Task: estimate the PBE+U result for tetragonal TbGdNi2B8 (terbium gadolinium nickel boride) (I4/mmm).
Answer: volume 10 Å³/atom

Task: estimate the PW91 result for orthorhombic CoCuGe2 (cobalt copper germanide) (Pmn21) (+1% isotropic strain within the (100) plane).
Answer: computed band gap 0.0 eV

Q: What does PET-OMat-S (machine-learned potential) give for FeO (Fm-3m)?
A: The volume is 11 Å³/atom.
In experiments on it, the volume is 10.12 Å³/atom (298 K, diffraction).

Q: What does PBEsol give for tetragonal ordered LaScGe0.5Si0.5 (I4mm)?
A: The lattice constant a is 4.294 Å, the lattice constant c is 15.98 Å, the density is 5.279 g/cm³ and the mean distance to the nearest neighbour is 2.964 Å.

Task: estimate the PBE result for tetragonal GeSc2Te4 (I-4m2).
Answer: volume 29 Å³/atom

Task: estimate the PBE result for Ca2NH (P-3m1) (+4.5% shear strain between [11-20] and [1-100]).
Answer: computed smallest direct gap 1.577 eV

Q: What does r²SCAN give for orthorhombic VTaO4 (vanadium tantalum oxide) (Cmmm)?
A: The density of states within about 0.2 eV of the Fermi level is 0.332 states/eV per atom, the spin polarisation near the Fermi level is 99.76 % and the largest spin moment on one atom is 1.833 μB.

Task: estimate the LDA result for rhombohedral ScIn2GaO6 (scandium indium gallium oxide) (R3) (-1% isotropic strain within the (0001) plane).
Answer: mean electron effective mass 0.28 m_e

Q: What does PET-OMat-S (machine-learned potential) give for orthorhombic intermetallic SrFePt (Imma) (uniaxially strained by -1.2% along [100])?
A: The volume is 19 Å³/atom.

Q: What does CHGNet 0.3.0 (machine-learned potential) give for cubic PbSrFeBiO6 (F-43m) (under an applied pressure of 9 GPa) (remark: not the ground state)?
A: The volume is 13 Å³/atom.

Q: What does PBE+U give for orthorhombic AgMnSnO4 (silver manganese tin oxide) (Pmc21)?
A: The volume is 13 Å³/atom.

Q: What does PBEsol give for tetragonal TaO2F (P4/mmm) (remark: doubtful)?
A: The hole mass (harmonic mean over directions) is 1.671 m_e.